Computed values

Calculations on Ta (space group Im-3m, #229) with AM05 yield a bulk modulus of 209 GPa. When it is measured, the bulk modulus is 196.3 GPa (bcc, polycrystal, 298 K).
Calculations on In₂AgLiSe₄ (space group I-4, #82) with DFT (r2SCAN) (remark: doubtful: it includes the strain energy of another functional's geometry) yield an energy of formation of -0.79 eV/atom.
With DFT (LDA), we obtain for Sr₃Si₂Sb₄ (space group C2/c, #15) (remark: doubtful) a mean electron mass of 0.47 m_e.
With PBE+U, we obtain for CaNiV3O8 (space group R-3m) a volume of 13.3 Å³/atom.
With GFN1-xTB (tight binding), we obtain for ReMoW₂S₈ (space group Pmm2, #25) (+1.5% biaxial strain parallel to (010), zero out-of-plane strain) (remark: doubtful: it relaxed to a cell whose proportions differ from the given one's by over 8%) a density of states within about 0.4 eV of the Fermi level of 0.214 states/eV per atom, an energy relative to the unstrained cell of 4.523 meV/atom and a mean in-plane stress, positive in tension of 2.812 GPa.
With DFT (LDA), we obtain for VSi2 (space group I4/mmm) a density of states within about 0.2 eV of the Fermi level of 0.400 states/eV per atom and a mean Fermi velocity of 5.041 10⁵ m/s.
Calculations on ordered In₀.₅Ga₀.₅S₀.₁₂₅Se₀.₈₇₅ (space group P3m1, #156) (at p = 8 GPa) with PBE+D3(BJ) yield a lattice constant a of 3.709 Å, a lattice constant c of 30.15 Å, a density of 6.117 g/cm³, a mean distance to the nearest neighbour of 2.477 Å, a shortest distance from Se to its first shell of neighbours of 2.432 Å and a longest distance from Se to its first shell of neighbours of 2.568 Å.
Calculations on Zr₂ScNaO₆ (space group P4/mmm, #123) with DFT-PBEsol (remark: doubtful) yield a mean electron mass of 0.78 m_e.
Calculations on ordered Ge₀.₂₅Si₀.₇₅O₂ (space group Cmmm, #65) with DFT-PBE yield a calculated smallest direct gap of 3.707 eV.
Calculations on AlCl₃ (space group C2/m, #12) with PBE+D3(BJ) yield a lattice constant a of 5.944 Å, a lattice constant b of 10.29 Å, a lattice constant c of 6.191 Å, a density of 2.462 g/cm³, a mean distance to the nearest neighbour of 2.332 Å and a β of the conventional cell of 108.2 °. Measurements on AlCl3 (C2/m) find a = 5.914, b = 10.234, c = 6.148 Å (diffraction structure refinement, on the paper's own axes) and a density of 2.4 g/cm³ (298 K).
With HSE06@PBE, we obtain for ordered SrClBr₀.₅I₀.₅ (space group R3m, #160) (+3.6% (0001) biaxial strain) a calculated smallest direct gap of 5.376 eV.
With WC, we obtain for SnHfGeSi₃N₈ (space group Pm, #6) a mean electron mass of 0.37 m_e.